With PET-OMAD-S (machine-learned potential), we obtain for pyrite-type MgTe2 [Pa-3] a V/N of 28.6 Å^3/atom. In the lab, it shows a volume of 28.89 Å³/atom (diffraction). Calculations on TaTiC2 [P-4m2] with PBEsol yield a calculated Eg of 0.00 eV. With PBEsol, we obtain for B2 PdCu (under biaxial strain of +1.2% in the (001) plane) (remark: without LO-TO splitting) a highest optical phonon frequency at Γ of 223 cm⁻¹. With PBE, we obtain for Sc4SeN3 [Pm-3m] a density of states within about 0.4 eV of the Fermi energy of 0.166 states/eV per atom, an arithmetic mean of the Voigt and Reuss shear moduli of 108.8 GPa, a Hill Young's modulus EH of 262.4 GPa, an isotropic Poisson ratio (VRH) of 0.206, a longitudinal acoustic velocity (polycrystalline average) of 8.078 km s⁻¹ and a shear sound speed (polycrystalline) of 4.913 km s⁻¹. Calculations on NaTl-type LiZn with r2SCAN yield a V/N of 14.2 Å^3/atom. Experimentally, it has a volume of 15.14 Å³/atom (diffraction). Calculations on TaNbP2 [P4/mmm] with PBEsol (remark: without LO-TO splitting) yield a highest optical phonon frequency at Γ of 356 cm⁻¹. With r2SCAN, we obtain for LuRu2Si2 [I4/mmm] a c-axis resistivity–mean free path product of 10.01 10⁻¹⁶ Ω m². With EAM (force field), we obtain for TiWMoAl [F-43m] a compression modulus of 161 GPa.